DFT results

With r²SCAN+rVV10, we obtain for bismuthyl iodate in Pca21 a static dielectric constant ε0 of 28. With DFT (r2SCAN), we obtain for YBiF6 in Amm2 a static dielectric constant ε0 of 23. Calculations on ZrTiO4 in Pc with DFT (r2SCAN) yield a static dielectric constant ε0 of 27. Experimentally, ZrTiO4 (disordered (high-temperature form), Pbcn) has a static permittivity of 42.4 (ceramic, at 8.3 GHz, 94% dense, quenched, cation-disordered). With r²SCAN+rVV10, we obtain for sodium fluoride in P42/mcm a static dielectric constant ε0 of 4. In experiments on NaF (NaCl structure, Fm-3m), the static permittivity is 5.1 (300 K, 500 Hz to 20 MHz). With r²SCAN+rVV10, we obtain for KPb2Br5 in I4/mcm a static dielectric constant ε0 of 29. With DFT (r2SCAN), we obtain for 2H-gallium monosulfide a static dielectric constant ε0 of 8. As measured, it has a static permittivity of 8.63 (average over crystal directions). Calculations on LiBF4 in I-4 with r²SCAN+rVV10 yield a static dielectric constant ε0 of 3. With DFT (r2SCAN), we obtain for CsNaPbF6 in F-43m a static dielectric constant ε0 of 5. With DFT (r2SCAN), we obtain for CaPb2F6 in I4/mmm a static dielectric constant ε0 of 18. With r²SCAN+rVV10, we obtain for Rb2TeSe4 in C2/m a static dielectric constant ε0 of 14. Calculations on LaLuW2N6 in Pc with r²SCAN+rVV10 yield a static dielectric constant ε0 of 69. Calculations on BaMg2F6 in Fm-3m with r²SCAN+rVV10 yield a static dielectric constant ε0 of 7. With DFT (r2SCAN), we obtain for ErBiO3 in R3c a static dielectric constant ε0 of 26. Calculations on HgZn(SCN)4 in I-4 with DFT (r2SCAN) yield a static dielectric constant ε0 of 5. With DFT (r2SCAN), we obtain for KLaSiS4 in P21 a static dielectric constant ε0 of 10. Calculations on AgScS2 in Fd-3m with DFT (r2SCAN) yield a static dielectric constant ε0 of 30.